Computed values

HSE06 gives RbKZn₂Sb₂ (P-3m1, #164) a computed Eg (direct) of 1.175 eV.
PBEsol gives Ga₂Al₃N₅ (I4/mmm, #139) (at 4 GPa) a computed Eg (direct) of 2.927 eV. In the lab, Al0.6Ga0.4N (alloy, wurtzite, P63mc) shows a band gap of 4.72 eV (film, 295 K, optical transmission).
r2SCAN+rVV10 predicts that orthorhombic PbO (-1% biaxial strain in the (100) plane) has a computed Eg (direct) of 2.699 eV. In the lab, unstrained PbO (P4/nmm) shows a smallest direct gap of 2.84 eV (300 K, optical absorption).
DD-PBE0 gives RbYTe₂ (P6₃/mmc, #194) a computed Eg (direct) of 3.004 eV.
HSE06 gives Zr₃Pd₄Sb₄ (I-42m, #121) a computed Eg (direct) of 1.336 eV.
PBEsol gives Al2BP2As (I-4m2) (-0.8% biaxial strain in the (001) plane) a computed Eg (direct) of 0.675 eV.
HSE06+D3(BJ) gives AlSe (R3m, #160) a computed Eg (direct) of 2.977 eV.
GW (G0W0@HSE06) predicts that ScAlN₂ (P-4m2, #115) has a computed Eg (direct) of 4.733 eV.
HSE06 predicts that InAlN2 (P3m1) (+1% biaxial strain in the (11-20) plane) has a computed Eg (direct) of 1.952 eV. In the lab, Al0.5In0.5N (alloy, wurtzite, P63mc) shows an optical gap of 2.56 eV (film, sputtered on sapphire, degenerate n-type 10^20-10^21 cm-3, Burstein-Moss shifted).
PBEsol gives wurtzite GaP (P6₃mc, #186) (+1.5% biaxial strain in the (11-20) plane, other dimensions held) a computed Eg (direct) of 1.235 eV. When GaP (P63mc) is measured, the band gap is 2.19 eV (nanostructure, film, 10 K, photoluminescence excitation).
HSE06 predicts that Cu2GaAlO4 (Pmma) has a computed Eg (direct) of 3.049 eV.
HSE06 predicts that NaInTe₂ (I4/mcm, #140) has a computed Eg (direct) of 1.493 eV.
HSE06 predicts that FrGaO2 (I-42d) (-3.6% biaxial strain in the (001) plane) has a computed Eg (direct) of 4.603 eV.
HSE06+D3 gives CSe₂ (Cmce, #64) (at 3 GPa) a computed Eg (direct) of 2.298 eV.
PBE0 predicts that chalcopyrite ZnGeSb₂ has a computed Eg (direct) of 1.102 eV.
GW (G0W0@HSE06) predicts that RbLaSe₂ (P-3m1, #164) has a computed Eg (direct) of 4.159 eV.
HISS gives Mg2Cd4Se5Te (P3m1) a computed Eg (direct) of 1.514 eV and a harmonic average of the effective mass of holes over crystal directions of 0.377 m0.
B3PW91 gives InSbV₂O₈ (P2, #3) a computed Eg (direct) of 3.988 eV.
r2SCAN+D3(BJ) predicts that PO2 (C2) has a computed Eg (direct) of 3.353 eV.
GW (G0W0@HSE06) predicts that CaGeS₂ (Pm, #6) (on the lattice of CaGeSe2) has a computed Eg (direct) of 1.533 eV.
PBEsol predicts that InHBr (C2/m, #12) has a computed Eg (direct) of 1.953 eV.
r2SCAN predicts that Sr₃PBr₃ (Pm-3m, #221) has a computed Eg (direct) of 1.861 eV.
HSE06 predicts that SrZn₂F₆ (C2/m, #12) has a computed Eg (direct) of 7.281 eV.
DD-RSH-CAM gives γ-InSe (+1.5% shear strain between [1-100] and [0001]) a computed Eg (direct) of 1.478 eV. Experimentally, unstrained InSe (rhombohedral, R3m) has a smallest direct gap of 1.35 eV.